{"compound": "TiAl2", "space_group": "No. 139", "experiment": "TiAl2 (Cmmm): volume 16.09 Å³/atom (diffraction)", "method": "DFT (PBEsol)", "V/N [Å3/atom]": 15.9}
{"compound": "TiAgAl", "space_group": "No. 107", "method": "EAM (force field)", "remark": "doubtful: it relaxed to a cell whose proportions differ from the given one's by over 8%", "V/N [Å3/atom]": 17.4}
{"compound": "antiperovskite Ni3CdN", "experiment": "volume 11.40 Å³/atom (diffraction)", "method": "SevenNet-l3i5 (machine-learned potential)", "V/N [Å3/atom]": 11.4}
{"compound": "hcp Mg", "space_group": "No. 194", "experiment": "volume 23.24 Å³/atom (diffraction)", "method": "DFT (PBE)", "V/N [Å3/atom]": 23.6}
{"compound": "half-Heusler LiAlSi", "system": "-1% (110) biaxial strain", "experiment": "unstrained LiAlSi (F-43m): volume 17.38 Å³/atom (diffraction)", "method": "DFT (PBEsol)", "V/N [Å3/atom]": 17.0}
{"compound": "rock salt CaSe", "space_group": "No. 225", "method": "DFT (PBEsol)", "V/N [Å3/atom]": 25.2}
{"compound": "Hf2TiN3", "space_group": "No. 164", "method": "DFT (PBE)", "V/N [Å3/atom]": 10.9}
{"compound": "NbSiC2", "space_group": "No. 156", "method": "r2SCAN meta-GGA", "V/N [Å3/atom]": 12.3}
{"compound": "VSe", "space_group": "P63/mmc", "experiment": "volume 16.59 Å³/atom (diffraction)", "method": "DFT (PBEsol)", "remark": "not the ground state", "V/N [Å3/atom]": 16.6}
{"compound": "L12 TaRh3", "experiment": "volume 14.38 Å³/atom (diffraction)", "method": "PET-OMAD-S (machine-learned potential)", "V/N [Å3/atom]": 14.2}
{"compound": "YPt2", "space_group": "Fd-3m", "experiment": "volume 18.34 Å³/atom (diffraction)", "method": "PET-OMat-S (machine-learned potential)", "V/N [Å3/atom]": 18.9}
{"compound": "zinc-blende GaP", "space_group": "F-43m", "system": "at 1 GPa", "experiment": "GaP (F-43m) at ambient pressure: volume 20.24 Å³/atom (diffraction)", "method": "MACE-MPA-0 (machine-learned potential)", "V/N [Å3/atom]": 20.6}
{"compound": "antifluorite Li2O", "system": "at 4 GPa", "experiment": "Li2O (Fm-3m) at ambient pressure: volume 8.18 Å³/atom (diffraction)", "method": "PET-OMAD-S (machine-learned potential)", "V/N [Å3/atom]": 7.6}
{"compound": "Ni3RhAl4", "space_group": "No. 229", "method": "PET-OMAD-S (machine-learned potential)", "V/N [Å3/atom]": 12.2}
{"compound": "anti-CdI2-type Ag2F", "system": "uniaxially strained by +1% along [1-100]", "experiment": "unstrained Ag2F (P-3m1): volume 14.56 Å³/atom (diffraction)", "method": "r2SCAN meta-GGA", "V/N [Å3/atom]": 14.9}
{"compound": "CaMg2Sb2", "space_group": "No. 164", "system": "-0.5% (0001) biaxial strain", "experiment": "unstrained CaMg2Sb2 (P-3m1): volume 28.51 Å³/atom (diffraction)", "method": "DFT (PBEsol)", "V/N [Å3/atom]": 27.7}